First-principles data

When Mg3Sr [P63/mmc] is calculated with DFT (r2SCAN), the ΔH_mix from the P63/mmc end members Sr and Mg is -5.905 meV/atom.
We ran PBE+D3 on AgAsO3 [C2/c] (remark: doubtful: it includes the strain energy of another functional's geometry) and found that its enthalpy of formation is -0.84 eV atom⁻¹.
When a (11-20)-oriented surface of FeNi [R-3m] (t_film = 6.3 Å) is calculated with MACE-MPA-0 (machine-learned potential), the E_surf is 2.46 J m-2.
We ran DFT-PBEsol on a (100)-oriented surface of Al2As2InSb [Imm2] (t_film = 6.3 Å) and found that its average distance from each atom to its closest neighbor is 2.515 Å, its slab thickness d between the centres of the outermost atoms is 5.039 Å and its minimum nearest-neighbour distance is 2.432 Å.
We ran PBE+D3 on a neutral As-on-Sb antisite (As_Sb) (site 2 of 2) in AsGa4PSb2 [P3m1] (relative to the pure elements, supercell of 32 atoms) and found that its defect formation enthalpy ΔH_f is -0.47 eV.
We ran DFT-PBEsol on ordered Si0.75Ge0.25O2 [P2] and found that its enthalpy of formation is -2.50 eV atom⁻¹.
When hexagonal CdTe is calculated with MACE-MPA-0 (machine-learned potential), the V/N is 36.9 Å3/atom. Measurements on CdTe (F-43m) find a volume of 34.01 Å³/atom (diffraction).
When AlAsGa2P2 [I-4m2] is calculated with DFT-PBEsol, the V/N is 21.0 Å3/atom.
When substitutional Ni on the Rh site (Ni_Rh) in Al4IrRh [I4/mmm] (1 out of 4) is calculated with DFT-PBE, the unit-cell edge length a is 6.051 Å, the unit cell dimension c is 5.578 Å, the mean dopant-site bond length (CN = 10) is 2.572 Å and the change in average atomic volume is -0.986 %.
We ran DFT (LDA) on a neutral O monovacancy (V_O) (next to 2 Ti) in O6Pb2TiZr [Pm] (relative to the pure elements, supercell of 30 atoms) (remark: doubtful: it includes the strain energy of another functional's geometry) and found that its defect formation enthalpy ΔH_f is 4.82 eV.
When a (100)-oriented surface of o-HfO2 [Pca21] (t_film = 10.4 Å) is calculated with PW91 (remark: doubtful: it includes the strain energy of another functional's geometry), the E_surf is 1.28 J m-2.
We ran DFT (r2SCAN) on a (0001)-oriented surface of C40 Ge2Nb (t_film = 4.5 Å) and found that its N(E) within ~0.2 eV of E_F is 0.668 states/eV per atom.